Calculated properties

Crystal & Space group & Case & measured & Functional & Remark & Result \\
\hline
Cs$_2$FeSe$_2$ & Ibam & - & - & DFT (r2SCAN) & - & modulus of rigidity (Hill average) 6.76 GPa; Young's modulus (Voigt–Reuss–Hill average) 18.20 GPa; largest on-site spin moment 3.448 μB; Voigt-Reuss-Hill Poisson ratio ν$_{VRH}$ 0.345; isotropic aggregate V$_P$ 2.530 km s⁻¹; shear sound speed (polycrystalline) 1.230 km s⁻¹ \\
Mn$_2$Pt$_{10}$AsP & I4/mmm & spins ferromagnetic & - & DFT-PBEsol & - & net magnetic moment μ 0.64 Bohr magnetons per atom \\
AgCu$_8$ & R-3 & - & - & DFT-PBEsol & - & calculated energy gap 0.00 eV \\
NOCl & Pnma & - & - & r2SCAN+D3(BJ) & - & average volume per atom 18.0 Å3/atom \\
Rb$_3$AgNa$_2$Li$_2$Te$_4$ & Fmm2 & - & - & PET-OMat-S (machine-learned potential) & - & lowest Γ-point phonon frequency excluding acoustic modes (imaginary reported as negative) -52.57 cm^-1 \\
La2Cu2Au3 & C2/m & at 2 GPa & - & DFT (r2SCAN) & - & reflectivity at 589 nm 54.57 %; optical constant n at 589 nm 2.612; extinction coefficient at 589 nm 3.155; optical constant n at 193 nm 1.352; extinction coefficient at 193 nm 1.931 \\
Ti$_2$Co$_5$NiAl$_4$ & I4/mmm & - & - & DFT (r2SCAN) & - & bulk modulus K 192 GPa \\
RbKP$_6$ & P4/mcc & - & - & DFT-PBEsol & doubtful & hole effective mass (harmonic mean over directions) 0.448 mₑ \\
SbS & P-3m1 & -1% biaxial strain in the (0001) plane & - & r2SCAN+D3(BJ) & - & E(ε) − E(0) 1.483 meV/atom; average of the two in-plane principal stresses (tension taken as positive) -0.934 GPa \\
AgAlSiO4 & I-4 & on the lattice of AgAlGeO4 & - & hybrid DFT (HSE06) & - & calculated energy gap 3.16 eV \\
Ba$_2$TeSe$_2$ & I4/mmm & - & - & DFT (r2SCAN) & - & hole effective mass (harmonic mean over directions) 0.659 mₑ; optical transition energy (median) 4.359 eV \\
Mg$_3$ZnO$_4$ & Pmmm & - & - & DFT-PBEsol & - & lattice parameter a 2.993 Å; b-axis length 4.224 Å; lattice parameter c 5.973 Å; density ρ 4.448 g/cm3; average nearest-neighbor distance ⟨d$_{NN}$⟩ 2.104 Å; shortest O–neighbor distance in the first coordination shell 2.091 Å \\
Zr$_3$S$_3$Se$_2$Te & P3m1 & - & - & optB88-vdW & - & density of electronic states g(E) within roughly 0.2 eV on either side of the Fermi level 0.183 states/eV per atom \\
Ta$_4$AlW$_5$ & P4/mmm & - & - & r2SCAN+SOC & - & density of electronic states g(E) within roughly 0.2 eV on either side of the Fermi level 0.659 states/eV per atom \\
InTe$_2$ & P-3m1 & +0.5% biaxial strain in the (10-10) plane & - & hybrid DFT (HSE06) & - & density of electronic states g(E) within roughly 0.2 eV on either side of the Fermi level 0.507 states/eV per atom; Fermi velocity averaged over the Fermi surface 8.140 10⁵ m/s \\
Mg$_4$SiGeO$_8$ & F-43m & +1.5% biaxial strain in the (001) plane & - & hybrid DFT (HSE06) & - & density ρ 3.921 g/cm3; average nearest-neighbor distance ⟨d$_{NN}$⟩ 1.812 Å; shortest Si–neighbor distance in the first coordination shell 1.677 Å; distance from Si to its farthest first-shell neighbor 1.677 Å; out-of-plane strain normal to (001) -1.115 % \\
Au2CdGeSe3Te & Cm & - & - & DFT-PBEsol & - & enthalpy of formation -0.13 eV per atom \\
Ba$_2$Nb$_5$O$_9$ & P4/mmm & +2.25% biaxial strain in the (100) plane & unstrained Ba2Nb5O9 (P4/mmm): volume 13.29 Å³/atom (diffraction) & DFT (r2SCAN) & - & average volume per atom 13.8 Å3/atom \\
MnRh2Pt6 & C2/m & on the lattice of MnRh2Ni6 & - & HISS & - & net magnetic moment μ 0.54 Bohr magnetons per atom \\
Fe$_3$Pt$_{12}$Al & P4/mmm & - & - & hybrid DFT (HSE06) & not the ground state & density of electronic states g(E) within roughly 0.4 eV on either side of the Fermi level 0.359 states/eV per atom; spin polarisation near the Fermi level -2.74 %; largest on-site spin moment 3.842 μB \\
VP & I41md & - & - & optB86b-vdW & - & modulus of rigidity (Hill average) 115.4 GPa; Young's modulus (Voigt–Reuss–Hill average) 286.1 GPa; c$_{11}$ 316.9 GPa; c$_{12}$ 162.1 GPa; c$_{13}$ 112.6 GPa; c$_{33}$ 260.8 GPa \\
Mn$_2$Rh$_3$Ge & P-3m1 & at 9 GPa & - & DFT-PBEsol & - & lattice parameter a 4.182 Å; lattice parameter c 5.133 Å; density ρ 10.49 g/cm3; average nearest-neighbor distance ⟨d$_{NN}$⟩ 2.555 Å; shortest Rh–neighbor distance in the first coordination shell 2.553 Å; distance from Rh to its farthest first-shell neighbor 2.576 Å \\
HgSe & I-43m & - & HgSe (F-43m): volume 28.15 Å³/atom (diffraction) & PET-MAD-S 1.6 (machine-learned potential) & - & average volume per atom 37.8 Å3/atom \\
C$_{11}$H$_{20}$N$_2$O$_3$ & P1 & - & - & DD-r2SCANH & - & calculated energy gap 8.67 eV \\